Simulation summary

The neutral S self-interstitial in ordered InGaS₁.₅Se₁.₅ (space group No. 8) (30-atom supercell, referenced to the pure elements) was studied in r²SCAN+rVV10 (remark: doubtful: it includes the strain energy of another functional's geometry), where its defect formation enthalpy ΔH_f equals 1.31 eV.
A neutral H vacancy in H2MnSeO5 (space group C2/c) (36-atom cell) was studied in r2SCAN meta-GGA (remark: not the ground state), where its total magnetic moment per cell equals 19 μ_B and its highest spin moment of any atom equals 4.349 μ_B.
Within DFT (PBEsol), FeAl2Cd4 (space group C2/m) is found to have a magnetization M of 0.16 Bohr magnetons per atom.
Within SevenNet-l3i5 (machine-learned potential), Mg₄La₂PdPt (space group No. 38) is found to have a VRH shear modulus G of 13.22 GPa, a VRH Young's modulus of 36.75 GPa, a highest phonon frequency at q = 0 for the cell used in the calculation of 218.2 1/cm, an energy relative to the composition-weighted average of Mg₂LaPd and Mg₂LaPt in their Cmcm forms of 1.655 meV atom⁻¹, a VRH Poisson's ratio of 0.389 and a longitudinal sound velocity v_l (polycrystalline) of 3.521 km/s.
The (100) face of VGe₂ (vanadium digermanide) (space group No. 139) (6.5 Å thick) was studied in DFT (PBEsol), where its DOS within ~0.2 eV of E_F equals 0.643 states/eV per atom.
Within SCAN, the neutral C self-interstitial in Si₇C (space group No. 121) (32-atom supercell, Si-rich conditions) (remark: doubtful: it includes the strain energy of another functional's geometry) is found to have a defect formation enthalpy ΔH_f of 2.25 eV.
An I-on-S substitution (site 1 of 4) in 8H-zinc monosulfide (1 out of 32) was studied in r2SCAN meta-GGA (remark: doubtful: the moment doesn't fit the electron count, so bands are partly filled on this k-mesh), where its total magnetic moment per cell equals 0.778 μ_B and its highest spin moment of any atom equals 0.050 μ_B.
Within MACE-MPA-0 (machine-learned potential), BaZnSeS (space group No. 10) is found to have a compression modulus of 23 GPa.
Within DFT (PBEsol), Nb₄Ru₅Zn (space group No. 123) (remark: without LO-TO splitting) is found to have a top zone-centre optical mode of 241 1/cm.
Mg₅Pd₆Sn(001) (space group No. 10) (6.6 Å thick) was studied in r2SCAN meta-GGA, where its surface energy per unit area equals 1.24 J/m².
Measurements on undoped K2CdSnS4 (monoclinic) find a band gap of 2.2 eV. An I-on-S substitution (site 2 of 2) in K₂CdSnS₄ (space group No. 5) (I doping level: 6.25%) was studied in HSE06 hybrid DFT, where its calculated max. energy gap near E_F equals 1.250 eV, its calculated energy gap between occupied and unoccupied states equals 1.012 eV, its total magnetic moment per cell equals 1 μ_B and its highest spin moment of any atom equals 0.198 μ_B.
An Au-on-Pt substitution (site 3 of 4) in MnFe₄Pt₄Ni (space group No. 99) (Au doping level: 25%) was studied in DFT (PBEsol) (remark: not the ground state), where its DOS within ~0.4 eV of E_F equals 0.851 states/eV per atom, its spin polarization near the Fermi level equals -38.24 %, its total magnetic moment per cell equals 16.47 μ_B and its highest spin moment of any atom equals 3.398 μ_B.
The (110) surface of RhCoZnAl (space group F-43m) (4.1 Å film) was studied in r2SCAN meta-GGA, where its DOS within ~0.2 eV of E_F equals 0.510 states/eV per atom, its spin polarization near the Fermi level equals -14.07 % and its highest spin moment of any atom equals 1.734 μ_B.
Within r²SCAN+rVV10, ScRu₂RhGa₄ (space group No. 166) is found to have a DOS within ~0.4 eV of E_F of 0.327 states/eV per atom.
Measurements on MgCl2 (R-3m) find a volume of 21.88 Å³/atom (diffraction). Within r²SCAN+D3(BJ), α-anhydrous magnesium chloride (space group No. 166) is found to have a volume per atom of 21.8 Å3/atom.
Within HSE06 hybrid DFT, the neutral Sc self-interstitial in Sc₂NiIn (space group No. 123) (32-atom supercell, referenced to the pure elements) (remark: doubtful: it includes the strain energy of another functional's geometry) is found to have a defect formation enthalpy ΔH_f of 3.68 eV.
HfZr₂Ti₃N₆ (space group No. 10) was studied in HSE06 hybrid DFT, where its DOS within ~0.4 eV of E_F equals 0.350 states/eV per atom.
Ti₄TaRu₅ (space group No. 123) was studied in r²SCAN+SOC, where its volume per atom equals 14.7 Å3/atom.
A Co-on-Pd substitution (next to 2 Au and 10 Pd) in Pd₇Au (space group No. 225) (1 out of 28) was studied in HSE12s, where its DOS within ~0.4 eV of E_F equals 0.483 states/eV per atom, its spin polarization near the Fermi level equals -72.80 %, its total magnetic moment per cell equals 13.35 μ_B and its highest spin moment of any atom equals 2.696 μ_B.
The neutral Te self-interstitial in Ba₂ZrS₂Te₂ (space group No. 139) (periodic cell with 35 atoms) was studied in HSE06 hybrid DFT, where its calculated max. energy gap near E_F equals 0.801 eV and its calculated energy gap between occupied and unoccupied states equals 0.801 eV.
Within r2SCAN meta-GGA, IrPd₃As₈ (space group No. 148) is found to have a DOS within ~0.4 eV of E_F of 0.308 states/eV per atom.
A Sn-on-Ge substitution (site 1 of 2) in UCo₂Ge₂ (space group No. 65) (1 out of 12) was studied in DFT (PBEsol), where its DOS within ~0.4 eV of E_F equals 1.658 states/eV per atom, its spin polarization near the Fermi level equals 3.22 %, its total magnetic moment per cell equals 6.889 μ_B and its highest spin moment of any atom equals 1.677 μ_B.
P substituting for O (site 1 of 3) in LaMoO4F (space group C2/m) (1 in 16) was studied in PBEsol0 (remark: doubtful), where its calculated max. energy gap near E_F equals 2.267 eV.
A Zn-on-In substitution in ordered In₀.₄Ga₀.₄Al₀.₂As (space group No. 119) (1 out of 6) was studied in r2SCAN meta-GGA, where its substitution energy equals 0.69 eV.